Calculated properties

rigid-ion Morse (force field) predicts that ordered Sn0.25Si0.25Ge0.5O2 (space group P2/m, #10) has a shear modulus (Hill average) of 133.9 GPa, a Young's modulus (Hill average) of 344.9 GPa, a highest zone-centre vibration of the computed cell of 956.8 cm⁻¹ and an energy of mixing from SnSi3O8 and SnGe3O8 in the P2/m structure of 6.584 meV/atom.

rigid-ion Morse (force field) predicts that Ca6CoNiTi2O12 (space group R32, #155) has a shear modulus (Hill average) of 57.95 GPa, a Young's modulus (Hill average) of 148.8 GPa, a highest zone-centre vibration of the computed cell of 800.5 cm⁻¹, an energy of mixing from Ca3NiTiO6 and Ca3CoTiO6 in the R-3c structure of 0.056 meV/atom, a Poisson's ratio (Hill average) of 0.284 and a longitudinal speed of sound in a polycrystal of 6.922 km/s.

MACE-MPA-0 (machine-learned potential) predicts that Fe3W (space group Fm-3m) has a shear modulus (Hill average) of 77.05 GPa, a Young's modulus (Hill average) of 206.2 GPa, a highest zone-centre vibration of the computed cell of 233.6 cm⁻¹, an energy of mixing from W and Fe in the Im-3m structure of 70.47 meV/atom, a Poisson's ratio (Hill average) of 0.338 and a longitudinal speed of sound in a polycrystal of 5.182 km/s.

MACE-MPA-0 (machine-learned potential) gives ordered LaSc4Al0.5In0.5N6 (space group C2/m, #12) a shear modulus (Hill average) of 99.37 GPa, a Young's modulus (Hill average) of 248.7 GPa, a highest zone-centre vibration of the computed cell of 600.4 cm⁻¹, a Poisson's ratio (Hill average) of 0.251, a longitudinal speed of sound in a polycrystal of 7.569 km/s and a transverse speed of sound in a polycrystal of 4.364 km/s.

MACE-MPA-0 (machine-learned potential) predicts that ScInAlGaO6 (space group R3, #146) has a shear modulus (Hill average) of 81.44 GPa, a Young's modulus (Hill average) of 210.1 GPa, an elastic constant C11 of 322.4 GPa, an elastic constant C12 of 150.1 GPa, an elastic constant C13 of 91.23 GPa and an elastic constant C33 of 231.6 GPa.

PET-OMat-S (machine-learned potential) predicts that PdNiGeSi (space group Pmn21, #31) has a shear modulus (Hill average) of 50.24 GPa and a Young's modulus (Hill average) of 134.2 GPa.

PET-OMat-S+D3(BJ) (machine-learned potential) gives HfTi2VO8 (space group Cm, #8) a shear modulus (Hill average) of 53.66 GPa, a Young's modulus (Hill average) of 144.6 GPa, a highest zone-centre vibration of the computed cell of 854.3 cm⁻¹, an energy of mixing from Ti3VO8 and Hf3VO8 in the Cm structure of 15.61 meV/atom, a Poisson's ratio (Hill average) of 0.347 and a longitudinal speed of sound in a polycrystal of 6.818 km/s.

DFT (PBEsol) gives GaB3Sb4 (space group P-43m, #215) (remark: doubtful: the k-mesh, or the interpolation on it, may be too coarse) a shear modulus (Hill average) of 51.44 GPa, a Young's modulus (Hill average) of 128.9 GPa, an elastic constant C11 of 142.8 GPa, an elastic constant C12 of 58.99 GPa, an elastic constant C44 of 58.99 GPa and a Poisson's ratio (Hill average) of 0.253.

PET-OMAD-S (machine-learned potential) predicts that platinum has a shear modulus (Hill average) of 39.66 GPa, a Young's modulus (Hill average) of 113.3 GPa, an elastic constant C11 of 296.9 GPa, an elastic constant C12 of 246.9 GPa, an elastic constant C44 of 54.09 GPa and a Poisson's ratio (Hill average) of 0.428. As measured, it has a shear modulus of 64.2 GPa (pure, drawn), a Young's modulus of 172 GPa (fcc), a C11 of 346.7 GPa (single crystal, 300 K), a C12 of 250.7 GPa (fcc, 298 K), a C44 of 76 GPa (fcc) and a Poisson's ratio of 0.39 (298 K).

SevenNet-l3i5+D3(BJ) (machine-learned potential) gives MgZn2CdO4 (space group Pm) a shear modulus (Hill average) of 31.85 GPa, a Young's modulus (Hill average) of 87.84 GPa, a highest zone-centre vibration of the computed cell of 554.0 cm⁻¹, an energy of mixing from MgZn3O4 and MgCd3O4 in the Pm structure of 18.17 meV/atom, a Poisson's ratio (Hill average) of 0.379 and a longitudinal speed of sound in a polycrystal of 5.585 km/s.

PET-OMAD-S (machine-learned potential) predicts that ordered YSc3Al0.5In0.5N5 (space group P1, #1) has a shear modulus (Hill average) of 123.9 GPa, a Young's modulus (Hill average) of 303.1 GPa, a highest zone-centre vibration of the computed cell of 637.2 cm⁻¹, an energy of mixing from YSc3InN5 and YSc3AlN5 in the Cm structure of 4.838 meV/atom, a Poisson's ratio (Hill average) of 0.223 and a longitudinal speed of sound in a polycrystal of 8.189 km/s.

MACE-MPA-0 (machine-learned potential) predicts that TiSnSe4 (space group Imma, #74) has a shear modulus (Hill average) of 14.08 GPa, a Young's modulus (Hill average) of 35.93 GPa, a Poisson's ratio (Hill average) of 0.276, a longitudinal speed of sound in a polycrystal of 2.978 km/s, a transverse speed of sound in a polycrystal of 1.657 km/s and an elastic Debye temperature of 185.4 K.

SevenNet-0 (machine-learned potential) gives Hf2Nb2Mo2C5 (space group Cm, #8) a shear modulus (Hill average) of 88.62 GPa, a Young's modulus (Hill average) of 235.9 GPa and a Poisson's ratio (Hill average) of 0.331.

PET-MAD-S 1.6 (machine-learned potential) gives Al7Ga2P3As6 (space group Cm, #8) a shear modulus (Hill average) of 41.97 GPa, a Young's modulus (Hill average) of 105.1 GPa, a highest zone-centre vibration of the computed cell of 422.6 cm⁻¹, an energy of mixing from Ga3PAs2 and Al3PAs2 in the P3m1 structure of 2.841 meV/atom, a Poisson's ratio (Hill average) of 0.252 and a Vickers hardness (empirical estimate) of 6.337 GPa.

MACE-MPA-0 (machine-learned potential) gives NbVN2 (space group P3m1) (remark: doubtful: it relaxed to a cell whose proportions differ from the given one's by over 8%) a shear modulus (Hill average) of 36.66 GPa, a Young's modulus (Hill average) of 102.9 GPa, an elastic constant C11 of 243.6 GPa, an elastic constant C12 of 178.8 GPa, an elastic constant C13 of 139.9 GPa and an elastic constant C33 of 209.5 GPa.

MACE-MPA-0 (machine-learned potential) predicts that TaNbAsP (space group Imm2) has a shear modulus (Hill average) of 115.8 GPa and a Young's modulus (Hill average) of 291.1 GPa.

MACE-MPA-0 (machine-learned potential) gives TaNbP2 (space group Pmm2) a shear modulus (Hill average) of 120.3 GPa, a Young's modulus (Hill average) of 302.9 GPa and a Poisson's ratio (Hill average) of 0.259.

MACE-MPA-0 (machine-learned potential) predicts that PbSiGeC (space group I212121, #24) has a shear modulus (Hill average) of 21.45 GPa, a Young's modulus (Hill average) of 58.27 GPa, a highest zone-centre vibration of the computed cell of 617.6 cm⁻¹ and an energy of mixing from PbSiGe2 and PbSiC2 in the P-4m2 structure of 43.37 meV/atom.

DFT (PBE) predicts that ScGaBi2O6 (space group R3, #146) has a shear modulus (Hill average) of 41.91 GPa, a Young's modulus (Hill average) of 110.0 GPa, a highest zone-centre vibration of the computed cell of 634.7 cm⁻¹, an energy of mixing from ScBiO3 and GaBiO3 in the R3c structure of -0.438 meV/atom, a Poisson's ratio (Hill average) of 0.312 and a longitudinal speed of sound in a polycrystal of 4.434 km/s.

SevenNet-0 (machine-learned potential) gives Mg2CdZn3O6 (space group C2, #5) a shear modulus (Hill average) of 37.33 GPa, a Young's modulus (Hill average) of 101.3 GPa, a highest zone-centre vibration of the computed cell of 521.3 cm⁻¹ and an energy of mixing from MgZnO2 and CdZnO2 in the P-4m2 structure of 3.281 meV/atom.

rVV10 predicts that SnSb2Se2Te2 (space group R3m, #160) has a shear modulus (Hill average) of 20.52 GPa, a Young's modulus (Hill average) of 51.72 GPa, an elastic constant C11 of 75.16 GPa, an elastic constant C12 of 22.01 GPa, an elastic constant C13 of 24.80 GPa and an elastic constant C33 of 41.48 GPa.

SevenNet-l3i5 (machine-learned potential) gives Co5Ni (space group P2/m) a shear modulus (Hill average) of 73.72 GPa, a Young's modulus (Hill average) of 187.4 GPa, a Poisson's ratio (Hill average) of 0.271, a longitudinal speed of sound in a polycrystal of 5.104 km/s, a transverse speed of sound in a polycrystal of 2.861 km/s and an elastic Debye temperature of 428.1 K.

SevenNet-l3i5 (machine-learned potential) predicts that FePd2Pt (space group Fmmm, #69) has a shear modulus (Hill average) of 49.82 GPa, a Young's modulus (Hill average) of 138.1 GPa, a highest zone-centre vibration of the computed cell of 229.8 cm⁻¹ and an energy of mixing from FePd3 and FePt3 in the Pmmm structure of -9.669 meV/atom.

PET-OMat-S (machine-learned potential) gives Cd3CoSe3S (space group Amm2, #38) a shear modulus (Hill average) of 17.34 GPa, a Young's modulus (Hill average) of 46.41 GPa, a highest zone-centre vibration of the computed cell of 240.1 cm⁻¹, an energy of mixing from Cd3CoS4 and Cd3CoSe4 in the Amm2 structure of 18.40 meV/atom, a Poisson's ratio (Hill average) of 0.338 and a longitudinal speed of sound in a polycrystal of 3.697 km/s.